CeCuS2 (P21/c): calculated and measured properties

Volume. Calculations give 20.2 Å³/atom with r²SCAN. Measurements give 20.40 Å³/atom (diffraction).